Compound  Symmetry  Case  Method  Result  experiment
CuMnO2  R-3m  -  PBEsol  density of states within about 0.2 eV of the Fermi level 0.461 states/eV per atom; mean Fermi velocity 1.931 10⁵ m/s; spin polarisation near the Fermi level 92.26 %; largest spin moment on one atom 3.697 μB  CuMnO2 (triclinic, magnetically ordered, P-1): ordered moment = 3.05 μB (powder, for Mn, earlier neutron diffraction)
Rh₄AuMg₃  P4/mmm  -  PET-OMat-S (machine-learned potential)  formation energy -0.3 eV/atom  -
Sn₇Si₂C₃  P3m1  -  PBEsol  volume 20 Å³/atom  -
Al₄Co₅  I4/mmm  -  PBEsol  formation energy -0.3 eV/atom  -
A15 W  -  -  vdW-DF2  density of states within about 0.2 eV of the Fermi level 0.386 states/eV per atom  -
Al6BAs7  R3m  -  PET-OMat-S (machine-learned potential)  lowest optical phonon at the zone centre (negative if imaginary) 40.29 cm⁻¹  -
Ti2MoNi  Fm-3m  -  r2SCAN  density of states within about 0.2 eV of the Fermi level 0.480 states/eV per atom; mean Fermi velocity 3.510 10⁵ m/s  -
Pt₇In₃  C2/m  uniaxially strained by +1.6% along [010]  r2SCAN  longest distance from In to its first shell of neighbours 3.133 Å; mean transverse strain -0.621 %  -